First-principles data

We ran r²SCAN+U on rhombohedral Li2FeTcO6 in R-3 and found that its formation enthalpy is -1.8 eV atom⁻¹.
We ran HSE06 on Bi3SbBrCl3 in C2/m and found that its theoretical electronic band gap is 1.0 eV.
When monoclinic YCl3 in C2/m is calculated with r²SCAN+rVV10, the highest Γ-point phonon frequency without LO–TO splitting is 273 cm^-1, the frequency of the most intense Raman mode in the 120–400 cm⁻¹ range is 256 cm^-1, the Raman scattering efficiency of the strongest peak in the 120–400 cm⁻¹ range is 100.5 10⁻⁹ per cm and steradian, the differential Raman cross-section per unit volume summed over all non-LO lines between 120 and 400 cm⁻¹ is 148.1 10⁻⁹ per cm and steradian and the area of the dominant Raman band in the 120–400 cm⁻¹ window normalised to the whole-spectrum area is 37 %.
When monoclinic KNaMgGeO4 in Pc is calculated with r²SCAN, the crystal density is 3.21 g/cm3, the energy relative to the most stable decomposition products is 13 meV per atom and the cohesive energy per atom is 4.55 eV atom⁻¹.
When tetragonal NaLaGe2N4 in I-4 (temperature: 300, grain: 20) is calculated with Boltzmann equation in PET-MAD, on a structure that the potential relaxed and DFT didn't, the relative coherence contribution to the lattice thermal conductivity at 300 K (BTE, machine-learned potential) is 4 %, the four-phonon scattering fraction for heat-carrying phonons at 300 K (BTE, MLIP) is 8 %, the κ-weighted median phonon MFP (MLIP, BTE, 300 K) is 60.9 nm and the average lattice thermal conductivity at 300 K for a grain size of 20 nm (BTE, machine-learning potential) is 2.88 W/(m K).
When tetragonal Zr2TiZn in P4/mmm (spin-paired calculation) is calculated with r²SCAN, the crystal density is 6.28 g/cm3 and the total DOS at the Fermi energy is 1.227 per eV per atom.
When Sr2CuSbI2 in R3m is calculated with HSE06, the theoretical minimum vertical gap between the valence and conduction bands is 1.95 eV.
When monoclinic Li8Zr5S14 in C2/m is calculated with r²SCAN, the high-frequency dielectric constant is 7.20, the wavenumber of the lowest optical phonon at the Γ point is 42 cm^-1, the wavenumber of the highest vibrational mode at the Brillouin zone center with TO–LO splitting is 432 cm^-1 and the average frequency ω_avg of the polar lattice vibrations is 83 cm^-1.
We ran DD-r²SCANH with spin-orbit coupling on monoclinic RbAu(IO3)4 in C2 and found that its DD-r²SCANH Eg(min. direct) − Eg(fundamental) is 0.18 eV.
We ran r²SCAN+D4 on monoclinic SbOBr in C2/m and found that its formation enthalpy is -1.1 eV atom⁻¹.
When monoclinic Ca7Hg5O6Br12 in Pm is calculated with r²SCAN, the theoretical minimum vertical gap between the valence and conduction bands is 2.96 eV.
When Ba2SrCa in Fm-3m is calculated with PBEsol with the coupling to phonons, the electronic specific heat coefficient γ is 18.45 mJ/(mol K²).
When tetragonal Na4AsH in I4_1/a is calculated with r²SCAN, the V/N is 24 Å³ per atom.
We ran HSE06+D3 on wurtzite InSb (remark: without LO-TO splitting) and found that its maximum zone-center phonon frequency (no LO-TO splitting) is 189 cm^-1. In the lab, InSb (F-43m) shows a highest zone-centre phonon of 184.8 cm⁻¹.
We ran G0W0 with spin-orbit coupling on hexagonal Ge2Sb2TeSe4 in P-3m1 and found that its theoretical electronic band gap is 0.6 eV.
When rhombohedral RbICl2 in R-3m is calculated with r²SCAN+rVV10, the highest Γ-point phonon frequency without LO–TO splitting is 265 cm^-1, the frequency of the most intense Raman mode in the 120–400 cm⁻¹ range is 265 cm^-1, the Raman scattering efficiency of the strongest peak in the 120–400 cm⁻¹ range is 736.3 10⁻⁹ per cm and steradian, the differential Raman cross-section per unit volume summed over all non-LO lines between 120 and 400 cm⁻¹ is 736.3 10⁻⁹ per cm and steradian and the area of the dominant Raman band in the 120–400 cm⁻¹ window normalised to the whole-spectrum area is 34 %.
When hexagonal RbLiSiF6 in P6_3mc is calculated with r²SCAN, the V/N is 14 Å³ per atom.
We ran r²SCAN on hexagonal Re2Os5C in P-6m2 and found that its V/N is 13 Å³ per atom.
We ran r²SCAN on rhombohedral Lu2W3Os in R-3m and found that its formation enthalpy is -0.1 eV atom⁻¹.
When orthorhombic Zr3B4 in Immm is calculated with PBEsol, quasi-harmonic to first order, the αL (directional mean, 300 K, PBEsol) is 5.7 ppm/K, the linear thermal expansivity α averaged from 300 K to 1000 K using the PBEsol functional is 7.1 ppm/K, the average Grüneisen parameter at 300 K (PBEsol) is 1.32 and the (∂P/∂T)_V at 300 K from PBEsol is 3.39 MPa/K.
When monoclinic NbMoO5Cl in Pm is calculated with r²SCAN+rVV10, the V/N is 16 Å³ per atom.
When Li3OBr antiperovskite is calculated with r²SCAN+rVV10, the V/N is 12 Å³ per atom. In the lab, it shows a volume of 13.35 Å³/atom (diffraction).
We ran r²SCAN+rVV10 on hexagonal In3Ta3O6(BO3)2 in P-62m and found that its V/N is 13 Å³ per atom.
We ran PBEsol on Nb2CAs MAX phase in P6_3/mmc and found that its electrical resistivity anisotropy ratio (max/min) is 1.32, its phonon-limited resistivity along the most conductive direction at 300 K is 14.41 uOhm cm and its ρ(300 K) for 8 nm × 8 nm wire is 26.0 uOhm cm.
When LiBr3·H2O in Cm is calculated with r²SCAN+rVV10, the wavenumber of the lowest optical phonon at the Γ point is 41 cm^-1 and the wavenumber of the highest vibrational mode at the Brillouin zone center with TO–LO splitting is 3740 cm^-1.
When cubic ThRhBi in F-43m is calculated with r²SCAN+rVV10, averaged at 300 K, the average hole effective mass is 0.34 mₑ.
We ran anisotropic Eliashberg theory in PBEsol on tetragonal Pt5AlP in P4/mmm and found that its anisotropic Eliashberg Tc is 0.0 K.
When rock salt ZrP is calculated with r²SCAN, the crystal density is 5.48 g/cm3, the energy relative to the most stable decomposition products is 47 meV per atom and the total DOS at the Fermi energy is 0.46 per eV per atom. In experiments on ZrP (Fm-3m), the density is 5.43 g/cm³ (α, X-ray).
When AcPd3 in P63/mmc is calculated with r²SCAN, the net spin moment is 0.0 μB/atom.
We ran G0W0 from r²SCAN on cubic LiNbRhGa in F-43m (start: r²SCAN) and found that its smallest direct quasiparticle gap from G0W0 on top of r2SCAN is 1.29 eV and its r2SCAN-based G0W0 direct–fundamental gap difference is 0.60 eV.
We ran G0W0 from r²SCAN (with r²SCAN's spin-orbit coupling added) on orthorhombic KCaI3 in Cmcm and found that its theoretical spin-orbit-corrected G0W0 minimum direct gap is 6.09 eV and its theoretical Eg,dir − Eg (G0W0+SOC) is 0.14 eV.
We ran r²SCAN, for the best-conducting or the mean polarisation on cubic Li2PdBi in F-43m and found that its energy of the lowest-lying plasmon mode for the most conducting or the mean polarization is 2.02 eV.